* ordered Zn2.5Cd0.5WN4 in P1: LDA calculated band gap 2.37 eV
* ordered Cd0.5Zn0.5O (010) surface in Pmn21, 18.3 Å film: r2SCAN calculated band gap 0.00 eV
* CuSnAs2 in I-42d, (110) surface, 8.2 Å film: r2SCAN calculated band gap 0.00 eV
* MoSeTe in P-3m1, 2D sheet, 3 layers: rev-vdW-DF2 calculated band gap 0.51 eV
* NaGa3 in Fm-3m: PBE calculated band gap 0.00 eV
* NbMo (100) surface in Cmmm, 6.5 Å film: PBE calculated band gap 0.00 eV
* ordered BiSeI0.75Br0.25 in Pm: rev-vdW-DF2 calculated band gap 1.28 eV
* ScGaAl2P4 (110) surface in P4/mmm, 10.3 Å film: r²SCAN+rVV10 calculated band gap 0.00 eV
* WMoO6 in Pm, sheet, 2 layers: HSE06@PBE calculated band gap 2.24 eV
* FeCoPtNi in Pmm2: PBEsol calculated band gap 0.00 eV
* BN in P-6m2: HSE06 calculated band gap 5.65 eV; vs expt.: optical gap 6.04 eV (deep-UV cryogenic micro-photoluminescence of the exciton)
* Al2CTe (11-20) surface in R3m, 9.1 Å film: HSE06 calculated band gap 1.11 eV
* YNi2Si2 (100) surface in I4/mmm, 6.0 Å film: PBE calculated band gap 0.00 eV
* BiInS3 in P21/m, (010) surface, 5.8 Å film: HSE06@PBE calculated band gap 1.96 eV; vs expt.: BiInS3 (Pnma): band gap 1.3 eV (film, 500 nm, optical absorption)
* NiPdGe2 (100) surface in Pmn21, 5.3 Å film: optB86b-vdW calculated band gap 0.00 eV
* ordered Hg0.4Zn0.6S0.8Se0.2 (11-20) surface in R3m, 4.0 Å film: PBEsol calculated band gap 2.03 eV
* BiSbTe3 in R3m, 2D sheet, 1 layer: PBE+D3(BJ) calculated band gap 0.82 eV
* Ba2SrCl6 in P-62m: PBEsol calculated band gap 4.23 eV
* ordered ZrGe0.5Si0.5O4 in I-4: r2SCAN calculated band gap 4.62 eV
* 3C-SiC in F-43m, (110) surface, 7.7 Å film, hydrogen-capped: LDA calculated band gap 1.97 eV; vs expt.: bulk SiC (3C, F-43m): band gap 2.3 eV (indirect)
* PbCdTe2 (11-20) surface in R-3m, 4.5 Å film: RPBE calculated band gap 1.17 eV
* ordered PbZr0.5Hf0.5O3 in R3m: LAK calculated band gap 3.71 eV
* TiSi2O6 in C2: HSE06 calculated band gap 6.03 eV
* ordered In0.5Ga0.5S0.5Se0.5 in P-3m1, 2D sheet, 3 layers: HSEsol calculated band gap 1.74 eV